First-principles data

According to GGA-PBEsol, trigonal Bi2TlIn [P3m1, No. 156] (under 6 GPa pressure) has a volume of 34 Å³ per atom. At the PBE+D3 level, AlBNAs [P-6m2] shows a volume of 16 Å³ per atom. According to GGA-PBE, ZnSnO3 [R32] (-2.4% biaxial strain in the (0001) plane) has a volume of 12 Å³ per atom. According to PET-MAD-S 1.6 (machine-learned potential), HgZnS2 [P63mc] (at 3 GPa) has a volume of 22 Å³ per atom. At the DFT-LDA level, Al4Br7 [R-3m] shows a volume of 29 Å³ per atom. At the Buckingham (force field) level, orthorhombic TiO2 [Pnma, No. 62] (remark: doubtful: it relaxed to a cell whose proportions differ from the given one's by over 8%) shows a volume of 17 Å³ per atom. In the lab, TiO2 (P42/mnm) shows a volume of 10.38 Å³/atom (diffraction). According to r2SCAN meta-GGA, tetragonal Ga6NbTa [P4/mmm, No. 123] has a volume of 16 Å³ per atom. At the r2SCAN meta-GGA level, rhombohedral Al2PAs [R3m, No. 160] ((11-20) biaxial strain, ε = -3.6%) shows a volume of 21 Å³ per atom. According to LAK, tetragonal Ti2InKO6 [I-42m, No. 121] (under 4 GPa pressure) has a volume of 11 Å³ per atom. At the GGA-PBEsol level, Cd3Zn2S3Se2 [Cm] (+2.25% uniaxial strain along [001]) shows a volume of 24 Å³ per atom. According to GGA-PBE, Ba2Mn2Sb3Bi [Immm] has a volume of 31 Å³ per atom. According to PET-OMat-S (machine-learned potential), rhombohedral Cd2SSe [R3m, No. 160] has a volume of 28 Å³ per atom.